Simulation summary

## TaReMo2P4 (Pmm2), -1% biaxial strain in the (001) plane
DFT-PBEsol results
calculated energy gap: 0.0 eV

## InAl2Bi3 (P3m1), on the lattice of InAl2Sb3
rVV10 results
calculated energy gap: 0.0 eV

## YLuAl₂O₆ (P-3m1)
HSE06@PBE results
calculated energy gap: 5.4 eV

## MgZnAsF (P3m1), at 2 GPa
HSE06@PBE results
calculated energy gap: 1.4 eV

## La₂ScAlO₆ (P4/mmm), at 6 GPa
DFT-PBE results
calculated energy gap: 2.9 eV

## Ge₂ZrSiO₆ (Pmm2)
HSE06@PBE results
calculated energy gap: 2.8 eV

## Ba₂FeTeO₆ (Fm-3m)
revPBE results
calculated energy gap: 0.0 eV

## yttrium indium oxide (R32), same cell size and shape as YScO₃
WC results
calculated energy gap: 2.8 eV
observed: unstrained YInO3 (P63cm): band gap = 3.8 eV (powder, diffuse reflectance edge)

## Sr2FeTaO6 (P4/mmm), +1.6% uniaxial strain along [100]
DFT-PBEsol results
calculated energy gap: 0.0 eV
observed: Sr2FeTaO6 (alloy, Pnma): band gap = 2.08 eV (nanostructure, diffuse reflectance)

## K4SnS4 (P-43m), +1.5% biaxial strain in the (001) plane
WC results
calculated energy gap: 1.7 eV

## InSbTe2Se, sheet
DFT-HSE06 results
calculated energy gap: 0.7 eV

## ordered MoSe₀.₅Te₁.₅ (P3m1)
GW (G0W0@PBE) results
calculated energy gap: 0.8 eV

## silica (C2/c), -0.75% strain applied along the [100] axis
DFT-r2SCAN results
calculated energy gap: 6.4 eV
observed: unstrained SiO2 (phase not stated): band gap = 8.95 eV

## double perovskite La2CrFeO6 (R-3), -1.5% uniaxial strain along [1-100]
DFT-PBEsol results
calculated energy gap: 0.4 eV

## double perovskite barium iron molybdate (Fm-3m), +1.5% strain along the [111] axis, no transverse cell relaxation
DFT-PBEsol results
calculated energy gap: 0.0 eV

## Ge₈Si₇C (Cm), -1.6% strain applied along the [001] axis
DFT-r2SCAN results
calculated energy gap: 0.0 eV